First-principles data

SrPbCl2F2 (P4mm, #99) by HSEsol → heat of formation -2.7 eV/atom
CaCuSn3 (Cmmm) by r²SCAN → heat of formation -0.3 eV/atom
PbSn3Te4 (Pm-3m, #221) by HSEsol → heat of formation -0.3 eV/atom
Th2AgZnSi2 (Pmm2, #25) by r2SCAN+rVV10 → heat of formation -0.6 eV/atom
inverse spinel Zn2SnO4 (Imma) by r²SCAN → heat of formation -1.7 eV/atom
ZrNb2Te6 (C2/m) by r2SCAN+rVV10 → heat of formation -0.7 eV/atom
TaNi2Te2 (Pnma, #62) by r2SCAN+rVV10 → heat of formation -0.4 eV/atom
SmNbO4 (C2/c) by r2SCAN+rVV10 → heat of formation -3.5 eV/atom
AlRuO4 (P2_1/c, #14) by r²SCAN → heat of formation -2.0 eV/atom
Sr7Mg16HgO24 (Fmm2) by PBE0 → heat of formation -2.6 eV/atom
Ti8C3N (R-3m) by r²SCAN → heat of formation -0.9 eV/atom
Nd8Cr7IrO24 (P-1, #2) by r2SCAN+U → heat of formation -3.0 eV/atom
Cs2Na2Bi (R-3m, #166) by r2SCAN+rVV10 → heat of formation -0.4 eV/atom
V40C16S (P1, #1), non-spin-polarized by r²SCAN → heat of formation -0.5 eV/atom
Ag8Hg3MnGe4O16 (Imm2, #44) by HSEsol → heat of formation -0.8 eV/atom
NbSe7F48 (R-3) by HSE06+D3 → heat of formation -1.8 eV/atom
Lu2Si2O7 (C2/m, #12) by r²SCAN → heat of formation -3.5 eV/atom
W11Ru4 (P42/mnm) by r²SCAN → heat of formation 0.1 eV/atom
Nd2Mo4O15 (P-1, #2) by HSE → heat of formation -2.4 eV/atom
Ho8Pd20Ga42H (P1, #1), non-spin-polarized by r²SCAN → heat of formation -0.7 eV/atom
MoAlB MAB phase (Cmcm, #63) by r²SCAN → heat of formation -0.5 eV/atom; vs expt.: formation enthalpy = -132 kJ/mol (layered orthorhombic MoAlB, ceramic, 298 K, thermal analysis and calorimetry with literature data for MoB and Al)
Sr3Co2O4Cl2 (I4/mmm, #139) by r²SCAN → heat of formation -2.3 eV/atom
Ca4SnS5 (I4/mmm, #139) by r2SCAN+rVV10 → heat of formation -2.1 eV/atom
Ti5Ga3 (P6_3/mcm, #193) by r²SCAN → heat of formation -0.5 eV/atom
Bi7Al8W(BO3)16 (C2, #5) by r²SCAN → heat of formation -2.4 eV/atom
Mg4VO5 (R-3m) by r2SCAN+rVV10 → heat of formation -2.9 eV/atom
MgCu7Al5 (Imm2, #44) by r²SCAN → heat of formation -0.2 eV/atom
HgWO4 (C2/c) by r²SCAN → heat of formation -1.7 eV/atom; vs expt.: formation enthalpy = -937 kJ/mol (298 K)
Ba24NiMo7O48 (P1, #1) by r²SCAN → heat of formation -2.7 eV/atom
chalcopyrite LiInTe2 (I-42d) by r2SCAN+rVV10 → heat of formation -0.7 eV/atom
Bi16Zr7SiO40 (Cm, #8) by r²SCAN → heat of formation -2.1 eV/atom
Li2CaTiO4 (I-42m, #121) by r²SCAN → heat of formation -2.9 eV/atom